Computed values

- CdPb$_{3}$STe$_{3}$ in R3m, rhombohedral: HSE06 computed E$_{g}$ 0.93 eV
- AsBa$_{4}$BiO$_{8}$ in Cmmm, orthorhombic: HSE06 computed E$_{g}$ 2.69 eV
- MnAl intermetallic in Pm$\bar{3}$m, cubic, +1.6% biaxial strain in the (110) plane: PBEsol computed E$_{g}$ 0.00 eV
- Li2SiN2 in I4/mmm: GW (G0W0 from PBE) computed E$_{g}$ 2.22 eV
- ordered BaS$_{0.5}$Te$_{0.5}$ in R3m, rhombohedral: PBEsol computed E$_{g}$ 1.54 eV
- Cu2CaGeS4 in I-42m: PBE0 computed E$_{g}$ 3.20 eV
- BrHSTl$_{2}$ in P2$_{1}$/m, monoclinic: GW (G0W0 from HSE06) computed E$_{g}$ 3.06 eV
- Cd4BeTe5 in R3m: HSE06 computed E$_{g}$ 1.74 eV
- SiCl3 in R-3: HSE06+D3 computed E$_{g}$ 6.40 eV
- ScCo$_{2}$Pb intermetallic in Fm$\bar{3}$m, cubic: LDA computed E$_{g}$ 0.00 eV
- CaNbO$_{6}$Sb in Cm, monoclinic: HSE06 computed E$_{g}$ 4.65 eV
- CoPt$_{2}$Cu intermetallic in P4/mmm, tetragonal: HSE12s computed E$_{g}$ 0.00 eV
- ordered Mg$_{0.25}$Zn$_{0.75}$S$_{0.75}$Te$_{0.25}$ in Pmn2$_{1}$, orthorhombic: DD-PBE0 computed E$_{g}$ 3.33 eV
- chalcopyrite As$_{2}$GeZn, -3% uniaxial strain along [100]: HSE06 computed E$_{g}$ 0.95 eV; vs measured: unstrained As2GeZn (chalcopyrite, I-42d): band gap = 1.16 eV
- MgRh$_{2}$Ga intermetallic in Fm$\bar{3}$m, cubic, on the lattice of MgRh2Si: HSE06 computed E$_{g}$ 0.00 eV
- CdI2-type HfSe$_{2}$: vdW-DF-cx computed E$_{g}$ 0.57 eV; vs measured: band gap = 1.13 eV (1T octahedral layered)